{"compound": "C14H24Sn2", "space_group": "C2/m", "method": "r2SCAN+D3(BJ)-ATM+SOC", "calculated min. direct gap [eV]": 4.834}
{"compound": "ScCsSe2", "space_group": "R-3m", "method": "r²SCAN", "average volume per atom [Å^3/atom]": 29}
{"compound": "CaSn2S3", "space_group": "I4/mmm", "method": "PET-OMAD-S (machine-learned potential)", "compression modulus [GPa]": 58}
{"compound": "iodine", "space_group": "I4/mmm", "system": "at 2 GPa", "expt.": "I (Cmce) at ambient pressure: volume = 42.63 Å³/atom (diffraction)", "method": "r2SCAN+D3(BJ)", "average volume per atom [Å^3/atom]": 35}
{"compound": "Ag2CdZn3Ga2S8", "space_group": "P1", "method": "HSE", "calculated min. direct gap [eV]": 2.699}
{"compound": "elemental silver", "space_group": "I4/mmm", "method": "r²SCAN", "remark": "doubtful: the cell is unstable against strain in DFT", "second-order elastic constant C11 [GPa]": 93.40, "second-order elastic constant C12 [GPa]": 110.5, "second-order elastic constant C13 [GPa]": 100.0, "second-order elastic constant C33 [GPa]": 111.2, "second-order elastic constant C44 [GPa]": 52.27}
{"compound": "VHf3S4Te4", "space_group": "P3m1", "system": "+2.4% shear strain between [11-20] and [0001]", "method": "r2SCAN+rVV10", "remark": "doubtful: the cells may differ in a second way, such as a distortion that only some of them made, so their differences needn't come from the stated change", "average nearest-neighbor distance [angstrom]": 2.639}
{"compound": "InAl3N2Sb2", "space_group": "Cmm2", "method": "r²SCAN", "ΔEf [eV atom⁻¹]": -0.4}
{"compound": "NiWO4", "space_group": "P2/c", "system": "+1% biaxial strain in the (010) plane", "method": "HSE", "net spin moment [μB/atom]": 0.3}
{"compound": "Cu2ZnCdGa2S6", "space_group": "P1", "system": "+1.2% biaxial strain in the (001) plane", "method": "DD-RSH-CAM", "calculated band gap Eg [eV]": 2.2}
{"compound": "LuPd3B (lutetium palladium boride)", "space_group": "Pm-3m", "expt.": "volume = 13.68 Å³/atom (diffraction)", "method": "GGA-PBEsol", "remark": "doubtful", "average volume per atom [Å^3/atom]": 15}
{"compound": "HfTi3Si4", "space_group": "Pmmm", "system": "-2% uniaxial strain along [100]", "method": "GGA-PBEsol", "average volume per atom [Å^3/atom]": 15}